Simulation summary

compound	symmetry	case	method	remark	result	experiment
triclinic C4H6N4O3Se2	P-1	biaxial ε∥ = -2.4%, (100) plane	r2SCAN+D3(BJ)-ATM	doubtful	electron effective mass 4.32 m_e	-
rhombohedral AsCl3	R-3	-	evGW0@r2SCAN	-	calculated band gap 7.08 eV	-
monoclinic Mo4ReS9Te	Cm	biaxial ε∥ = -2.4%, (001) plane	HSE06+D3(BJ)	-	density of states within about 0.4 eV of the Fermi level 0.288 states/eV per atom; spin polarisation near the Fermi level 20.22 %; largest spin moment on one atom 0.543 μB	-
MnNi5Fe2	I4/mmm	-	TM	-	magnetic moment 1.49 μB/atom	-
trigonal MoSbF6	P3	-	HSE06	not the ground state	magnetic moment 0.38 μB/atom	-
trigonal Pt6FeIr	P-3m1	in the Rh6FeIr lattice	PBEsol	-	density of states within about 0.4 eV of the Fermi level 1.220 states/eV per atom; spin polarisation near the Fermi level -9.38 %; largest spin moment on one atom 3.047 μB	-
orthorhombic RhCu5Ir3	Imm2	-	MACE-MPA-0 (machine-learned potential)	-	bulk modulus 196 GPa	-
monoclinic PtTaNbTe6	Cm	biaxial ε∥ = -1.5%, (001) plane	vdW-DF-C09	-	calculated band gap 0.00 eV	-
tetragonal Zr4Ti4Ag3Au	I4mm	-	PBEsol	-	density of states within about 0.4 eV of the Fermi level 0.887 states/eV per atom	-
HfZrB	P21/m	P21/m order with 54% unlike pairs	r²SCAN	-	density of states within about 0.4 eV of the Fermi level 0.568 states/eV per atom; energy relative to the P2/m order 2.486 meV/atom	-
trigonal Hg3Mg5S7Se	P3m1	-	PET-MAD-S 1.6 (machine-learned potential)	-	elastic constant C44 15.80 GPa; Poisson's ratio (Hill average) 0.359; longitudinal speed of sound in a polycrystal 4.222 km/s; transverse speed of sound in a polycrystal 1.979 km/s; elastic Debye temperature 228.6 K	-
chalcopyrite CuGaS2	I-42d	-0.75% uniaxial strain along [100]	r²SCAN	-	volume 18.6 Å³/atom	unstrained CuGaS2 (I-42d): volume 18.72 Å³/atom (diffraction)
tetragonal MnFeCo6	I4/mmm	-	BEEF-vdW	-	magnetic moment 1.53 μB/atom	-
rhombohedral MgInAsSe	R3m	-	LDA	-	calculated band gap 0.43 eV	-
orthorhombic Ba3CaTe2Se2	Ima2	-	PET-MAD-S 1.6 (machine-learned potential)	-	formation energy -2.21 eV/atom	-
rhombohedral Sn6GeSi3	R3m	(0001) in-plane biaxial strain of +3%, no out-of-plane cell relaxation	r²SCAN	-	mean distance to the nearest neighbour 2.648 Å; shortest distance from Si to its first shell of neighbours 2.425 Å; longest distance from Si to its first shell of neighbours 2.707 Å	-
orthorhombic RuCu5Pd3	Imm2	-	SevenNet-0 (machine-learned potential)	-	formation energy 0.05 eV/atom	-
orthorhombic Re2S2TeSe	Imm2	-	HSE06	doubtful	calculated smallest direct gap 0.880 eV	-
orthorhombic NbW2CN2	Amm2	uniaxially strained by -3% along [100]	LDA	-	density of states within about 0.2 eV of the Fermi level 0.307 states/eV per atom	-
monoclinic TiSb3P	Pm	-	r²SCAN	-	volume 24.1 Å³/atom	-
hexagonal PtS2	P6_3mc	in the PbS2 lattice	HSE06	-	electron effective mass 0.41 m_e	-
tetragonal Mg4Bi2O	I4/mmm	-	SevenNet-0 (machine-learned potential)	-	bulk modulus 47 GPa	-
tetragonal Co8Ag	I4/mmm	-	EAM (force field)	-	shear modulus (Hill average) 53.40 GPa; Young's modulus (Hill average) 144.3 GPa; elastic constant C11 252.8 GPa; elastic constant C12 89.48 GPa; elastic constant C13 144.4 GPa; elastic constant C33 194.1 GPa	-
monoclinic BaSrBi4O12	C2/m	(001) in-plane biaxial strain of +1.6%, no out-of-plane cell relaxation	HSE06	-	calculated band gap 2.57 eV	-